Simulation summary

| Formula | Functional | Bulk elastic modulus [GPa] | expt. |
|---|---|---|---|
| AlB2-type chromium diboride | DFT-PBEsol | 271 | bulk modulus = 228 GPa |